- MoZrGeSi3 in Amm2, No. 38, -1.5% uniaxial strain along [100]: PET-OMAD-S (machine-learned potential) volume per atom 15 Å³ per atom
- Nb7ZrN8 in Cmmm, No. 65: r²SCAN volume per atom 11 Å³ per atom
- InN in F-43m: LDA volume per atom 15 Å³ per atom; vs observed: InN (P63mc): volume 15.39 Å³/atom (diffraction)
- Al2Ga4P3As3 in Cm, No. 8, +3% uniaxial strain along [010]: PET-OMat-S (machine-learned potential) volume per atom 23 Å³ per atom
- NbCd in Pmma: PBE volume per atom 20 Å³ per atom
- NbScSe2Te2 in P-6m2, No. 187: rev-vdW-DF2 volume per atom 26 Å³ per atom
- 1T-TiLiS2: revTPSS volume per atom 16 Å³ per atom; vs observed: volume 16.03 Å³/atom (diffraction)
- Zr2Hf2CN3 in Imm2, No. 44, +2% biaxial strain in the (010) plane: PET-OMAD-S (machine-learned potential) volume per atom 12 Å³ per atom
- Ga3La in Pm-3m, No. 221: PBEsol volume per atom 21 Å³ per atom
- TaBaAsO2 in P4/mmm, No. 123: TPSS volume per atom 18 Å³ per atom
- SnMgN2 in P3m1, No. 156: MACE-MPA-0 (machine-learned potential) volume per atom 15 Å³ per atom
- NiIrSi4 in R-3m, No. 166: PBE volume per atom 14 Å³ per atom